CuTaO3 in Pnma, (021) surface by r²SCAN -> surface energy 0.88 J/m2
Cu3RuO6 in R-3 by r²SCAN -> maximum local moment m_max 1.20 μB, μ_0M_s 0.12 T, absolute spin polarisation at the Fermi level 93 %, min(E_non-FM) − E_FM 33 meV per magnetic atom
Tc9Al8Ge10 in Pmm2 by r²SCAN -> E_f -0.41 eV per atom
BaLaBeO3F in P-6m2 by r2SCAN+rVV10 -> density 5.20 g/cm^3, E_compound − E_competing phases 299 meV atom⁻¹, cohesion energy 6.08 eV per atom
pyrite-type SnN2 by r²SCAN -> E_f 0.35 eV per atom
Co2VGa in Fm-3m, elements: metals by r²SCAN -> lowest antisite pair formation energy 1.39 eV
Cs2GeSe3 in C2/m by r²SCAN -> density 4.11 g/cm^3, E_compound − E_competing phases -31 meV atom⁻¹, cohesion energy 3.21 eV per atom [measured: Cs2GeSe3 (monoclinic): density 4.248 g/cm³ (X-ray density)]
spinel Y2CdS4, (311) facet by r²SCAN -> surface energy 0.74 J/m2
GeTa2Te4 in P21/c by r2SCAN+rVV10 -> density 8.47 g/cm^3, E_compound − E_competing phases -61 meV atom⁻¹, cohesion energy 4.82 eV per atom
Cr3N4 in P-6m2, (10-12) facet by r²SCAN -> surface energy 1.72 J/m2
calcium silicon nitride (CaSiN2) in I-42d by r2SCAN+rVV10 -> G-modulus 86 GPa, E-modulus 216 GPa
Rb3Na(TeO3)2 in P-3, (0001) facet, against: Si by HSE06, as a correction to r2SCAN+rVV10 -> HSE06-calculated ionization energy (IE) 4.98 eV, E_vac − E_C (HSE06) 0.19 eV
τ-manganese aluminum, (101) facet by r²SCAN -> E_vac − E_F 4.66 eV
RbAgZrSeS2 in Cmcm by DD-RSH-CAM with spin-orbit coupling -> calculated bandgap difference (lowest direct − fundamental, DD-RSH-CAM) 0.00 eV
In2GeS4 in Imma, (211) facet by r2SCAN+rVV10 -> surface energy 0.51 J/m2
Ru2NbGe in I4/mmm by r²SCAN -> mean atomic volume 14.7 Å³/atom
La3CuSiSe7 in P63 by r2SCAN+rVV10, without spin-orbit coupling, averaged at 300 K, over all directions -> average hole effective mass 1.76 m_e
TaN in Amm2 by r²SCAN -> B_0 344 GPa [measured: TaN (P-6m2): bulk modulus 369 GPa (powder, synchrotron XRD in a diamond anvil cell to 41 GPa)]
PrC12Br2 in Imma by r2SCAN+rVV10 -> B_0 84 GPa
LaInSeS2 in Pnma by r2SCAN+rVV10 -> mean atomic volume 24.5 Å³/atom
Cs2Ge2SiO7 in P1 by r2SCAN+rVV10 -> mean atomic volume 18.3 Å³/atom
Mg4TeSe3 in I-42m, Zn on Mg's site by the study of a defect (r2SCAN+rVV10, against HSE06's band edges, with one trapped carrier's self-interaction removed) -> mid-gap defect formation energy in the most favourable chemical-potential limit 0.33 eV
calcite-type indium(III) borate by a search for surface states (r2SCAN) -> calculated combined extension of occupied and unoccupied surface states into the gap 0.72 eV, calculated extent of occupied surface states into the band gap 0.56 eV, calculated extension of empty surface states into the gap from the conduction band edge 0.16 eV
KBiO(SO4) in I-4 by r²SCAN -> density 3.69 g/cm^3, E_compound − E_competing phases 100 meV atom⁻¹, cohesion energy 4.14 eV per atom